[r²SCAN+D3(BJ)] SnW2S6 (#156), (0001)-plane biaxial strain: -1%: a = 3.269 angstrom, c = 18.53 angstrom, crystallographic density D_x = 6.571 g/cm³, average nearest-neighbor distance = 2.453 angstrom, shortest Sn–neighbor distance in the first coordination shell = 2.503 angstrom, longest center-to-vertex distance in the Sn coordination polyhedron = 2.503 angstrom
[PBEsol] titanium orthosilicate (TiSiO4) (#47), (001)-plane biaxial strain: -3%: a = 2.714 angstrom, b lattice parameter = 6.073 angstrom, c = 6.359 angstrom, crystallographic density D_x = 4.435 g/cm³, average nearest-neighbor distance = 1.799 angstrom, shortest Ti–neighbor distance in the first coordination shell = 1.861 angstrom
[PBEsol] Al6Ag5 (#71), under 3 GPa pressure: a = 4.220 angstrom, b lattice parameter = 6.789 angstrom, c = 12.51 angstrom, crystallographic density D_x = 6.500 g/cm³, average nearest-neighbor distance = 2.659 angstrom, shortest Al–neighbor distance in the first coordination shell = 2.629 angstrom
[r²SCAN+D3(BJ)] CS14 (R-3m): a = 10.73 angstrom, c = 11.54 angstrom, crystallographic density D_x = 1.995 g/cm³, average nearest-neighbor distance = 1.957 angstrom, shortest C–neighbor distance in the first coordination shell = 1.552 angstrom, longest center-to-vertex distance in the C coordination polyhedron = 1.552 angstrom; vs measured: a = 10.668, c = 11.551 Å (diffraction)
[r²SCAN+D3(BJ)] Hf3Se4Te2 (C2/m), at 1 GPa: a = 14.41 angstrom, b lattice parameter = 3.801 angstrom, c = 9.021 angstrom, crystallographic density D_x = 7.739 g/cm³, average nearest-neighbor distance = 2.700 angstrom, shortest Te–neighbor distance in the first coordination shell = 2.861 angstrom
[r2SCAN] ZnMgSSe (#10), under 3 GPa pressure: a = 6.379 angstrom, b lattice parameter = 3.677 angstrom, c = 6.386 angstrom, crystallographic density D_x = 4.723 g/cm³, average nearest-neighbor distance = 2.579 angstrom, shortest Se–neighbor distance in the first coordination shell = 2.626 angstrom
[r2SCAN] zinc oxide (ZnO) (#156), (0001)-plane biaxial strain: +1.2%: a = 3.276 angstrom, c = 15.55 angstrom, crystallographic density D_x = 5.611 g/cm³, average nearest-neighbor distance = 1.985 angstrom, shortest O–neighbor distance in the first coordination shell = 1.984 angstrom, longest center-to-vertex distance in the O coordination polyhedron = 1.991 angstrom; vs measured: unstrained ZnO (zincite, P63mc): density 5.68 g/cm³ (specific gravity)
[PBEsol] In3La4 (#148): a = 14.57 angstrom, c = 6.777 angstrom, crystallographic density D_x = 7.196 g/cm³, average nearest-neighbor distance = 3.195 angstrom